strontium palladium rhodium germanide SrPdRhGe$_{2}$ (space group #119) | PET-OMat-S (machine-learned potential) | bulk elastic modulus 70 GPa
calcium cadmium gallium nitride CaCd$_{2}$Ga$_{2}$N$_{4}$ (space group #8), on the lattice of CaMg2Ga2N4 | vdW-DF-cx+U | theoretical minimum direct energy gap 0.685 eV
CaTe (space group P63/mmc), +1.5% uniaxial strain along [1-100] | vdW-DF3-opt1 | average volume per atom 31.9 Å^3/atom [experiment: unstrained CaTe (Fm-3m): volume 31.93 Å³/atom (diffraction)]
Ag$_{5}$BrI$_{4}$ (space group #139), +2% biaxial strain in the (110) plane | GFN1-xTB (tight binding) | average volume per atom 28.9 Å^3/atom
SnGeSi8 (space group R3m) | PBEsol | VRH shear modulus G 48.41 GPa | polycrystalline Young's modulus (Hill) 121.3 GPa | elastic stiffness c11 148.5 GPa | elastic stiffness c12 52.57 GPa | elastic stiffness c13 41.19 GPa | elastic stiffness c33 170.7 GPa
yttrium hafnium tantalum oxide YHf$_{2}$TaO$_{8}$ (space group #119) | r2SCAN | lowest optical-branch frequency at the BZ center (negative for an imaginary mode) -95.88 cm^-1 | mean clamped-ion dielectric constant 4.461 | directionally averaged long-wavelength refractive index 2.112 | signed birefringence (n$_{ε}$ − n$_{ω}$) 0.130
AlBP2 (space group Pmn21) | PBEsol on HSE06 bands + spin-orbit coupling | directionally averaged electron mobility at room temperature 187.3 cm² V⁻¹ s⁻¹ | electron mobility along the stress direction at room temperature 67.67 cm² V⁻¹ s⁻¹ | μ$_{n}$ (⊥ stress, avg., 300 K) 247.1 cm² V⁻¹ s⁻¹ | hole mobility μ$_{h}$ at room temperature (averaged over directions) 259.3 cm² V⁻¹ s⁻¹ | longitudinal hole mobility μ$_{h}$ (along the stress, T = 300 K) 120.5 cm² V⁻¹ s⁻¹ | μ$_{p}$ (⊥ stress, avg., 300 K) 328.7 cm² V⁻¹ s⁻¹
TiMnTe4 (space group P-3m1), +2.25% shear strain between [11-20] and [0001] | HSE03 | largest local spin magnetic moment μ$_{spin}$ 3.956 Bohr magnetons
magnesium arsenide MgAs$_{2}$ (space group #98) | PET-MAD-S 1.6 (machine-learned potential) (remark: without LO-TO splitting) | top zone-centre optical mode 281 cm^-1
intermetallic BaPtZnIn (space group #160) | PET-OMAD-S (machine-learned potential) (remark: without LO-TO splitting) | top zone-centre optical mode 184 cm^-1
Zn$_{5}$S$_{3}$Te$_{2}$ (space group #5) | PBEsol | average volume per atom 22.3 Å^3/atom
strontium nickel copper silicide SrNiCuSi (space group #187) | PET-OMat-S (machine-learned potential) | heat of formation -0.39 eV atom⁻¹